Computed values

formula	space group	system	theory	remark	result	measured
tetragonal Mn2CeBaO6	P4/mmm	-	PBEsol	-	E_f -2.50 eV per atom	-
CuS2O7	P-1	at 9 GPa	B3PW91	-	net spin moment 0.10 Bohr magnetons per atom	-
hexagonal perovskite NiBaO3	-	+2% biaxial strain in the (0001) plane, other dimensions held	PBEsol	-	calculated band gap E_g 1.08 eV	-
hexagonal GaInY4N2	P-6m2	-	BEEF-vdW	-	N(E) within ~0.2 eV of E_F 0.570 states/eV per atom	-
Pb3O4	P42/mbc	-	r2SCAN+rVV10	-	calculated band gap E_g 1.47 eV	band gap 2.14 eV (red lead)
tetragonal PbAlTa4	I422	-	r2SCAN	-	E_f 0.27 eV per atom	-
orthorhombic SbNS2Cl6	Immm	-	r2SCAN+D3(BJ)	-	E_f -0.55 eV per atom	-
triclinic C2H8ClNOPb	P-1	-	r2SCAN+D3(BJ)	doubtful	b 5.833 angstrom	-
hexagonal CuAgRb2Te2	P-6m2	-	HSE06	-	electron band mass 0.14 mₑ	-
rhombohedral Zn3Hg4Te7	R3m	R3m order with 43% unlike pairs	PBEsol	-	energy relative to the R3m ordering with 29% unlike pairs -0.241 meV atom⁻¹	-
rhombohedral Fe3TiHfSb2	R3m	-	LDA	doubtful	electron band mass 2.37 mₑ	-
BC8 Si	-	-	spline MEAM (force field)	-	atomic volume 17.0 Å3/atom	volume 18.26 Å³/atom (diffraction)
orthorhombic CoV15	Cmmm	-	PBEsol	-	N(E) within ~0.4 eV of E_F 1.402 states/eV per atom; G_H 36.64 GPa; Hill-averaged Young's modulus 103.7 GPa; Poisson's ratio (Hill) 0.415; polycrystalline P-wave velocity 6.114 km s⁻¹; polycrystalline shear wave velocity 2.333 km s⁻¹	V0.9375Co0.0625 (alloy, Im-3m): shear modulus 52.5 GPa (ultrasonic pulse-echo)
triclinic C5H6N2O5	P-1	-	evGW@r2SCAN	-	calculated E_g (direct) 6.045 eV	-
triclinic GaAlP2Te4Se4	P1	+1% uniaxial strain along [100], other dimensions held	HISS	-	calculated band gap E_g 1.78 eV	-
Mo2Co3Si4	Imm2	-	PBEsol	-	N(E) within ~0.2 eV of E_F 0.777 states/eV per atom	-
monoclinic Al2NiCo3	Cm	-	OFR2	-	N(E) within ~0.2 eV of E_F 0.926 states/eV per atom; DOS spin polarization near E_F -46.71 %; largest atomic spin magnetic moment 1.386 Bohr magnetons	-
rhombohedral NbLu2NaO6	R3	R3 order with 75% unlike pairs	MS-B86bl	doubtful: it includes the strain energy of another functional's geometry	energy relative to the R3 ordering with 100% unlike pairs -11.62 meV atom⁻¹	-
C36H30N4	P-1	-	PET-MAD-S 1.6+D3(BJ) (machine-learned potential)	doubtful: the cell isn't fully relaxed; without LO-TO splitting	highest Γ-point phonon frequency 3218 cm⁻¹	-
K2ScH5	P4/mmm	-	LDA	-	incompressibility 18 GPa	-
trigonal AlGa2N3	P3m1	+2% biaxial strain in the (0001) plane, other dimensions held	HSE06	-	calculated E_g (direct) 3.564 eV; strain energy per atom 13.61 meV atom⁻¹; mean in-plane stress (negative in compression) 9.463 GPa	AlGa2N3 (alloy, P63mc): band gap 4.09 eV (film, photoluminescence peak)
Sc3Ti3P2As3Sb	Cm	-	HSE06	-	N(E) within ~0.4 eV of E_F 0.333 states/eV per atom	-
Ce2NiRh5B2	I4/mmm	-	PBEsol	-	net spin moment 0.09 Bohr magnetons per atom	-
tetragonal CdS	P42/mnm	-	GAM	-	incompressibility 45 GPa	CdS (greenockite, P63mc): bulk modulus 62.7 GPa (single crystal, 298 K, adiabatic)
monoclinic C2P2O6S2	C2/c	at 6 GPa	r2SCAN+D3(BJ)	without LO-TO splitting	highest Γ-point phonon frequency 1607 cm⁻¹	-
C5H9NO3S	P1	-	r2SCAN+D3(BJ)	-	E_f -0.49 eV per atom	-
tetragonal Cs3O4F	I4/mmm	at 2 GPa	r2SCAN	-	N(E) within ~0.2 eV of E_F 1.376 states/eV per atom	-
cubic Fe3MgO4	Pm-3m	spins up-up-down	r2SCAN	-	N(E) within ~0.2 eV of E_F 0.399 states/eV per atom; DOS spin polarization near E_F -74.66 %; largest atomic spin magnetic moment 3.546 Bohr magnetons; energy referenced to the calculation started from parallel spins 112.6 meV per Fe atom	-
rhombohedral Hg2Cd2Se3Te	R3m	-	WC	-	calculated band gap E_g 0.00 eV	-
trigonal Al2In3BP6	P3m1	-	HSE06	doubtful: it includes the strain energy of another functional's geometry	E_f -0.25 eV per atom	-
TaNbSn4	I422	-	SevenNet-l3i5 (machine-learned potential)	-	E_f -0.06 eV per atom	-
monoclinic Ag2GeO3	Cc	-	r2SCAN	doubtful	hole conductivity effective mass (directional harmonic mean) 3.071 mₑ	-